First-principles data

α-KHF2 in I4/mcm was studied in HSE, where its calculated VBM–CBM gap equals 9.54 eV.

CdAu2F8 in P4/mcc was studied in HSE, where its calculated VBM–CBM gap equals 3.95 eV.

Within r²SCAN, Ca₂Cu₃ in Cmce, no. 64 is found to have a calculated VBM–CBM gap of 0.00 eV.

Ca₂V₂O₇ in P-1, no. 2 was studied in an optimally tuned hybrid, where its calculated VBM–CBM gap equals 5.33 eV. When it is measured, the band gap is 2.67 eV (powder, UV-visible absorption edge).

MgHgZn₂S₄ in I-42m, no. 121 was studied in HSE, where its calculated VBM–CBM gap equals 2.66 eV.

Within HSEsol, HgBeTe₂ in I-42d, no. 122 (spin-unpolarized) is found to have a calculated VBM–CBM gap of 1.94 eV.

Within HSE, Ba3Tm2O6 in I4/mmm (remark: 4f levels left out) is found to have a calculated VBM–CBM gap of 3.90 eV.

Within vdW-DF3-opt2, Ba4Cu in P-3m1 is found to have a calculated VBM–CBM gap of 0.00 eV.

Within HSE, Cd₁₁Zn₄IrTe₁₆ in I-42m, no. 121 is found to have a calculated VBM–CBM gap of 1.10 eV.

Within HSE, InAlTe₂ in I4/mcm, no. 140 is found to have a calculated VBM–CBM gap of 0.30 eV.

Cu₂ZnSiO₄ in Pc, no. 7 was studied in HSE, where its calculated VBM–CBM gap equals 1.77 eV.

Within HSE, Sr3Ga2O6 in P21/c is found to have a calculated VBM–CBM gap of 4.28 eV.